PBEsol gives InGa3NAs3 (space group Pm) (+1% biaxial strain in the (010) plane) a mean atomic volume of 21 Å³ per atom. r2SCAN gives Rb2InAsI6 (space group R3) (at 1 GPa) a length of lattice vector a of 8.425 angstrom, a length of lattice vector c of 20.02 angstrom, a crystallographic density D_x of 4.544 g cm⁻³, a mean nearest-neighbour distance of 3.067 angstrom and a mean distance between the arsenic site and the 6 closest atoms of 2.871 angstrom. In the lab, unstrained Ti2InC (P63/mmc) shows a resistivity of 20 μΩ cm (polycrystal, 295 K). PBEsol gives Ti2InC MAX phase (+2.4% biaxial strain in the (10-10) plane) a ρ(300 K) of 13 uOhm cm. r2SCAN+D3(BJ) gives Hf2TaVS4Se4 (space group C2/m, #12) an electronic density of states near the Fermi level (within about 0.4 eV) of 0.237 states/eV per atom, a degree of spin polarisation around E_F of 71.74 %, a maximum phonon frequency at Γ (simulation cell) of 342.4 cm⁻¹ and a maximum spin magnetic moment on a single atom of 1.795 μ_B. HSE06 gives CaZrPd2 (space group P4/mmm) a c44 of 23.18 GPa, a VRH Poisson's ratio of 0.322, an isotropic aggregate V_P of 4.244 km s⁻¹, a S-wave velocity of the polycrystalline material of 2.175 km s⁻¹ and a Debye temperature Θ_D from the average sound velocity of 263.7 K. SevenNet-l3i5 (machine-learned potential) predicts that YNaOS (space group R-3m, #166) has a c44 of 43.01 GPa, a VRH Poisson's ratio of 0.249, an isotropic aggregate V_P of 5.234 km s⁻¹, a S-wave velocity of the polycrystalline material of 3.025 km s⁻¹ and a Debye temperature Θ_D from the average sound velocity of 380.0 K. PBEsol0 gives InTaO4 (indium tantalate) (space group Cmmm, #65) a calculated lowest direct bandgap of 4.756 eV. PBEsol gives Pb2SSe (space group I-42d, #122) (remark: doubtful) a harmonic average of the effective mass of holes over crystal directions of 0.556 m_0. Measurements on unstrained Nb3Au2 (I4/mmm) find a volume of 17.34 Å³/atom (diffraction). OFR2 predicts that Nb3Au2 (space group I4/mmm, #139) (+3% uniaxial strain along [100]) has a mean atomic volume of 17 Å³ per atom. PBEsol predicts that CuAu-type InGaAs2 (+1% uniaxial strain along [001]) has a mean atomic volume of 25 Å³ per atom. LDA predicts that Nb2Ta4Mo3 (space group P-3m1, #164) has a calculated electronic band gap of 0.0 eV. rev-vdW-DF2 predicts that Zr3AgZn2 (space group P4/mmm, #123) (remark: doubtful: it includes the strain energy of another functional's geometry) has an enthalpy of formation of -0.2 eV atom⁻¹. HSE06 predicts that InGaAl4N6 (space group P3m1, #156) has a calculated electronic band gap of 2.5 eV. PET-MAD-S 1.6 (machine-learned potential) predicts that Zn4S2SeTe (space group P-4m2, #115) has an arithmetic mean of the Voigt and Reuss shear moduli of 30.64 GPa, a Hill Young's modulus E_H of 79.14 GPa, a c11 of 112.3 GPa, a c12 of 28.08 GPa, a c13 of 49.97 GPa and a c33 of 88.17 GPa. HSE06 predicts that CdZnHg2STe3 (space group Amm2, #38) (-2.4% biaxial strain in the (001) plane, other dimensions held) has a calculated electronic band gap of 0.8 eV. r2SCAN predicts that TiSiO4 (titanium orthosilicate) (space group Pnc2, #30) (remark: without LO-TO splitting) has a top zone-centre optical mode of 874 cm⁻¹. PBEsol gives Ba2Sc2P2C (space group I4/mmm, #139) a c33 of 57.51 GPa, a c44 of 16.93 GPa, a VRH Poisson's ratio of 0.211, an isotropic aggregate V_P of 4.593 km s⁻¹, a S-wave velocity of the polycrystalline material of 2.778 km s⁻¹ and a Debye temperature Θ_D from the average sound velocity of 321.4 K. MACE-MPA-0 (machine-learned potential) predicts that Pt4Pd6LiZn (space group I4/mmm, #139) has an enthalpy of formation of -0.2 eV atom⁻¹. PBEsol gives GaAlNSb (space group Cc, #9) a Debye temperature Θ_D from the average sound velocity of 378.8 K. Measurements on unstrained ZnSe (F-43m) find a band gap of 2.69 eV (direct). vdW-DF-cx predicts that ZnSe (zinc selenide) (space group P3m1, #156) (+2% biaxial strain in the (0001) plane) has a calculated electronic band gap of 1.2 eV. r2SCAN predicts that Cs2NaInCl6 (cesium sodium indium chloride) (space group Fm-3m, #225) (on the lattice of Cs2AgInCl6) has a frequency of the lowest Γ-point optical mode (negative values denote imaginary frequencies) of 41.66 cm⁻¹. r2SCAN+D3(BJ) gives SbOCl2Br (space group C2/m, #12) a mean atomic volume of 24 Å³ per atom. r2SCAN+D4 gives Ga2Al3PSb4 (space group R3m, #160) a mean atomic volume of 27 Å³ per atom. PET-OMat-S+D3(BJ) (machine-learned potential) gives zinc silicate-III (+1.5% shear strain between [001] and [010]) (remark: without LO-TO splitting) a top zone-centre optical mode of 992 cm⁻¹.